Computed values

When tetragonal Fe3Ni (P4/mmm, tetragonal) is calculated with r²SCAN, the E_compound − E_competing phases is 27 meV per atom, the cohesive energy per atom is 4.69 eV/atom and the electronic DOS g(EF) is 0.78 per eV per atom. We ran r²SCAN on triclinic Al7O3(PO4)5 (P1, triclinic) and found that its static dielectric constant ε0 is 4. We ran PBEsol, with HSE06's band energies on monoclinic zinc diarsenide (ZnAs2) (P2_1/c, monoclinic) and found that its acoustic scattering fraction of the p-type resistivity ρac/ρ (nearest 5%) is 5 %, its hole transport relaxation time τh is 32 fs, its μh (best axis, full matrix elements) is 370 cm2/V·s, its p-type Seebeck coefficient magnitude predicted by that model for 10¹⁸ carriers/cm³ is 450 μV K⁻¹, its valence-band DOS mass m*_DOS based on HSE06 band energies is 0.85 m₀ and its hole mobility weighted by the density-of-states effective mass to the power 3/2 is 120 cm2/V·s. When monoclinic Te5S(201) surface (C2, monoclinic) is calculated with r2SCAN+rVV10, the γ_surf is 0.3 J m⁻². We ran r²SCAN on scheelite-type yttrium chromate(V) and found that its modulus of rigidity is 62 GPa and its Young's modulus (Y) is 165 GPa. We ran r²SCAN on the (001) surface of Mn2Fe2AsSe2 (P21/m) and found that its WF is 4.1 eV. When LiLaGaNbN4 (P31) is calculated with r²SCAN, the bulk modulus K is 103 GPa. We ran Boltzmann equation in r2SCAN on Ag3Sn2Ge3As6 (I-43m) (temperature: 300) and found that its mean fractional phonon linewidth ⟨Γ/ω⟩ at T = 300 K from r²SCAN is 4.3 %. When orthorhombic Ge2SeS (Pmc2_1, orthorhombic) (temperature: 600, carriers: holes, doping: 19) is calculated with strained cells' stresses (r2SCAN+rVV10), the P-wave modulus (AMSET input) is 59 GPa. When the (10-14) surface of BaSr3Be4Si4 (P-3m1) is calculated with r²SCAN, the WF is 3.0 eV. In the lab, Ge (Fd-3m) shows a volume of 22.63 Å³/atom (298 K, diffraction). We ran r²SCAN on germanium (Ge) and found that its atomic volume is 23 Å^3/atom. When Pt4Hf3S14 (R-3) is calculated with G0W0 with spin-orbit coupling, the calculated electronic band gap is 1.9 eV. When triclinic AlGe (P-1, triclinic) is calculated with r²SCAN, the magnetic moment per atom is 0.0 μ_B/atom. When orthorhombic MgGa3GeN5(011) surface (C222_1, orthorhombic) is calculated with r²SCAN, the γ_surf is 2.0 J m⁻². We ran r²SCAN on rhombohedral CoRuSi2 (R3, rhombohedral) and found that its modulus of rigidity is 118 GPa and its Young's modulus (Y) is 300 GPa. When tetragonal MgCdZn2Se4 (I-42m, tetragonal) is calculated with HSE, the calculated minimum direct band gap is 2.43 eV.